DFT results

Calculations on Ga2Li3 (space group R-3m, no. 166) with GGA-PBEsol (remark: doubtful) yield a cell volume per atom of 14.6 Å³/atom. Experiment gives it a volume of 15.30 Å³/atom (diffraction).

Calculations on a two-dimensional crystal of Bi4Se5Te (space group C2/m, no. 12) (layer number N = 1) with HSE06@PBE yield an E_vac − E_VBM of 6.16 eV.

Calculations on Fe3Ni2(100) (space group C2/m, no. 12) (thickness t = 11.3 Å) with LDA (remark: doubtful: the cells may differ in a second way, such as a distortion that only some of them made, so their differences needn't come from the stated change) yield an E_vac − E_F of 4.82 eV.

Calculations on a two-dimensional crystal of Hf2SSe2Te (space group Pm, no. 6) (3-layer) with LDA (remark: doubtful) yield an E_vac − E_F of 5.20 eV.

Calculations on a neutral nitrogen vacancy (next to 2 Al) in AlIn2N3 (space group Cmc2_1, no. 36) (24 atoms per supercell) with LDA yield a theoretical widest DOS gap near the Fermi level E_F of 1.154 eV and a theoretical energy gap between occupied and unoccupied states of 0.000 eV.

With GGA-PBE, we obtain for a neutral Cu interstitial in hexagonal La2O3 (space group P-3m1) (under +2% of biaxial strain in the (0001) plane, 30-atom cell) a greatest distance moved by any host atom of 0.314 Å.

With LDA, we obtain for Fe2Si (space group P-3m1, no. 164) a DOS near E_F (about ±0.2 eV) of 0.697 states/eV per atom, a spin polarisation near the Fermi level of 28.58 % and a maximum atom-resolved spin moment of 2.556 μ_B.

With HSE, we obtain for a two-dimensional crystal of BiSSbTe2 an E_vac − E_VBM of 5.54 eV.